Crystal; Symmetry; System; Method; Remark; Result; measured
Se4Sn3Zn; R-3m, rhombohedral; -; PET-MAD-S 1.6 (machine-learned potential); -; V/N 25.0 Å3/atom; -
Se7Sn5; P-3m1, trigonal; -; mBEEF; doubtful: it includes the strain energy of another functional's geometry; formation energy -0.29 eV/atom; -
C2H3CuClN; P2_1/m, monoclinic; fixed C2H3AuClN cell; HSE06+D3(BJ); -; computed E_gap 4.45 eV; -
Mg2Ga2O2Se3; P-3m1; -; r2SCAN+D3(BJ); -; formation energy -1.53 eV/atom; -
BeHg4Se5; I-4; +0.8% biaxial strain in the (100) plane; PET-OMat-S (machine-learned potential); -; "energy relative to the unstrained structure 0.649 meV atom⁻¹; average in-plane stress (tensile positive) 0.464 GPa"; -
LaMoN2; R-3m, rhombohedral; -; MACE-MPA-0 (machine-learned potential); -; bulk modulus K 201 GPa; -
C2GeHf3; P6_3/mmc, hexagonal; -; PET-MAD-S 1.6 (machine-learned potential); -; "elastic constant C44 145.6 GPa; Poisson's ratio (Voigt–Reuss–Hill average) 0.232; longitudinal sound speed in the polycrystalline material 5.255 km/s; transverse sound velocity vt of the polycrystalline aggregate 3.104 km/s; elastic Debye temperature θD 417.9 K"; -
Ba3O8SrV2; Amm2, orthorhombic; -; HSE06 hybrid DFT; -; net magnetic moment μ 0.14 μ_B/atom; -
CoScZn; Imma, orthorhombic; -; MS-B86bl; -; DOS near EF (about ±0.2 eV) 0.626 states/eV per atom; -
AgBiSb2Se6; -; freestanding sheet; revTPSS; doubtful; electron affinity 4.76 eV; -
6R-TaSe2; R3m; at 3 GPa; HSE06+D3(BJ); -; V/N 19.3 Å3/atom; TaSe2 (P63/mmc) at ambient pressure: volume = 21.75 Å³/atom (diffraction)
Au3Cu3Ni2; P2/m, monoclinic; -; EAM (force field); -; V/N 13.8 Å3/atom; -
Al3BInSb5; R3m, rhombohedral; -; DFT (PBEsol); -; "reflectance at 589 nm 43.19 %; index of refraction at 589 nm 4.575; extinction coefficient k at 589 nm 1.065; index of refraction at 193 nm 0.738; extinction coefficient k at 193 nm 2.188"; -
HgInPb; C2/m, monoclinic; -; PBEsol+D3(BJ); -; computed E_gap 0.00 eV; -
MnFe3Co3; Fmm2; +2.4% uniaxial strain along [010], other dimensions held; r2SCAN meta-GGA; -; net magnetic moment μ 2.50 μ_B/atom; -
S7Se3SnZr4; P3m1, trigonal; -; r2SCAN+D3(BJ); -; formation energy -1.53 eV/atom; -